Computed values

Cd$_{4}$P$_{2}$I$_{3}$ (space group Pbca) | PBEsol | calculated direct gap E$_{g}$^dir: 1.55 eV
1T-nickel ditelluride (space group P$\bar{3}$m1) | LAK | total magnetic moment per atom: 0.00 μB per atom
Bi$_{3}$(TeO$_{6}$)(BO$_{3}$) (space group P6$_{3}$) | r2SCAN+rVV10 | calculated VBM–CBM gap: 3.28 eV
orthorhombic silver niobium oxide (space group Pbcm) | BLYP | cell parameter a: 5.747 angstrom | b-axis length: 5.811 angstrom | c: 15.777 angstrom [lab value: a = 5.546, b = 5.603, c = 15.636 Å (292 K, diffraction, on the paper's own axes)]
A15 trivanadium silicide | r2SCAN | ΔE$_{f}$: -0.50 eV/atom [lab value: formation enthalpy = -37 kcal/mol (A15, 298 K)]
stannite copper cadmium tin selenide (space group I$\bar{4}$2m) | PBE+D3 | ΔE$_{f}$: -0.30 eV/atom
Mn2O3 (space group Pbca) | r2SCAN (remark: in its own antiferromagnetic order) | total magnetic moment per atom: 0.00 μB per atom
CdSiP2 (space group I-42d) | r2SCAN | highest Γ-point phonon frequency including LO-TO splitting: 502 cm⁻¹